First-principles data

MnPtPdSn (F-43m), at 4 GPa by CHGNet 0.3.0 (machine-learned potential) -> volume 16.3 Å³ per atom
Ag3NbSeTe3 (R3m) by vdW-DF3-opt2 -> electron effective mass 1.02 electron masses
Mg3Y4Co2 (P2/m), [100] axis strained uniaxially by +1.5% by DFT-PBEsol -> volume 23.1 Å³ per atom
BaAs3 (C2/m), +1% uniaxial strain along [001] by DFT (r2SCAN) -> density of states within about 0.2 eV of the Fermi level 0.058 states/eV per atom, energy relative to the unstrained cell 0.377 meV/atom, uniaxial stress, positive in tension 0.470 GPa
TiZn2Al5 (C2/m), biaxially strained by -2% in the (010) plane by PBEsol+DMFT -> largest lasting moment of a d shell in the paramagnet 0.104 μB, largest instantaneous moment of a d shell 1.673 μB, mass enhancement of the quasiparticles 1.067
Zr6RuIn2 (P-62m) by hybrid DFT (HSE06) -> elastic constant C33 165.4 GPa, elastic constant C44 52.77 GPa, Poisson's ratio (Hill average) 0.325, longitudinal speed of sound in a polycrystal 4.644 km/s, transverse speed of sound in a polycrystal 2.364 km/s, elastic Debye temperature 282.0 K
Hf4MnPd3 (P4/mmm), in the unit cell of Ti4MnPd3 by HISS -> theoretical band gap 0.00 eV
3R-Nb2CS2, [11-20] axis strained uniaxially by -0.8% by rev-vdW-DF2 -> theoretical band gap 0.00 eV; vs experiment: unstrained Nb2CS2 (MXene): band gap 0 eV (a metal, no gap)
CuTi2Sb3 (P-4m2) by DFT (r2SCAN) -> density of states within about 0.2 eV of the Fermi level 0.698 states/eV per atom
ordered Ba1.5Sr0.5SnO4 (Amm2) by DFT-PBEsol -> electron effective mass 0.37 electron masses
TaNb4Ru5 (P2/m), +2.4% uniaxial strain along [001] by vdW-DF-cx -> theoretical band gap 0.00 eV
C6H4BBrO2 (C2/c), biaxially strained by -2.25% in the (001) plane, cell otherwise fixed by DD-r²SCANH -> theoretical smallest direct gap 6.404 eV
TaV2CrN4 (R3m), in the unit cell of TaNb2CrN4 by DFT-PBEsol (remark: doubtful) -> density of states within about 0.2 eV of the Fermi level 0.536 states/eV per atom, spin polarisation near the Fermi level -33.95 %, largest spin moment on one atom 1.998 μB
Ge3Si2C (P3m1), at 4 gigapascals by DFT (r2SCAN) -> change in volume -3.853 %
GePtS3Se (Pm), in the unit cell of ZrPtS3Se by hybrid DFT (HSE06) -> theoretical smallest direct gap 1.692 eV
FeRh2Se4 (P-1) by PBEsol+DMFT -> largest lasting moment of a d shell in the paramagnet 1.339 μB, largest instantaneous moment of a d shell 2.028 μB, mass enhancement of the quasiparticles 2.601
Al3Sc2In2N7 (I4/mmm) by DFT-PBEsol -> hole mass (harmonic mean over directions) 0.534 m_e
Mn2CoGe (F-43m), at 8 gigapascals by mBEEF (remark: doubtful: the run may have ended in a false, metastable or unconverged electronic or spin state) -> magnetic moment 1.90 μB per atom; vs experiment: Mn2CoGe (F-43m) at ambient pressure: saturation moment per atom 0.7475 μB (polycrystal, 5 K, SQUID)
Pt3AgRh4 (P2/m) by DFT-PBEsol -> density of states within about 0.2 eV of the Fermi level 1.448 states/eV per atom
C2H6Cl5SeTa (Cmc2_1) by PBEsol0+SOC -> theoretical smallest direct gap 3.902 eV
Nb4Ir4Ga2BiSb (I-4), +4.5% [110]/[001] shear strain by hybrid DFT (HSE06) -> theoretical band gap 1.01 eV
simple cubic BaBiO3, at 6 gigapascals by DFT (LDA) -> density of states within about 0.2 eV of the Fermi level 0.148 states/eV per atom
PtHfMoS6 (P3m1) by rev-vdW-DF2 -> theoretical band gap 0.00 eV
hexagonal WSi2, [0001] axis strained uniaxially by +1% by SCAN -> volume 13.2 Å³ per atom; vs experiment: unstrained WSi2 (I4/mmm): volume 13.48 Å³/atom (diffraction)
In2Ga4Te5Se (Cm), biaxially strained by -3% in the (010) plane by rev-vdW-DF2 -> energy relative to the unstrained cell 9.395 meV/atom, mean in-plane stress, positive in tension -1.632 GPa
brownmillerite Sr2Fe2O5 (Pbcm), [010] axis strained uniaxially by +0.8% by rigid-ion Morse (force field) (remark: doubtful: it relaxed to a cell whose proportions differ from the given one's by over 8%) -> volume 13.6 Å³ per atom; vs experiment: unstrained Sr2Fe2O5 (Ima2): volume 13.57 Å³/atom (diffraction)
ZrSiC2 (P3m1), biaxially strained by +2% in the (0001) plane by DFT-PBEsol -> lattice constant a 3.371 Å, lattice constant c 21.95 Å, density 4.408 g/cm³, mean distance to the nearest neighbour 1.983 Å, shortest distance from Zr to its first shell of neighbours 2.107 Å, longest distance from Zr to its first shell of neighbours 2.243 Å
RbMgAs (P4/nmm) by PBEsol+D3(BJ) -> bulk modulus 33 GPa
Ta3W (Immm) by DFT-PBEsol -> bulk modulus 231 GPa
Nb5AlC2 (P-6m2) by MN12-SX -> theoretical band gap 0.00 eV
NpRh2Ge2 (I4/mmm), +1.5% uniaxial strain along [001] by DFT-PBEsol -> magnetic moment 0.83 μB per atom
HfPt3Se5Te3 (P3m1) by LAK -> density of states within about 0.4 eV of the Fermi level 0.272 states/eV per atom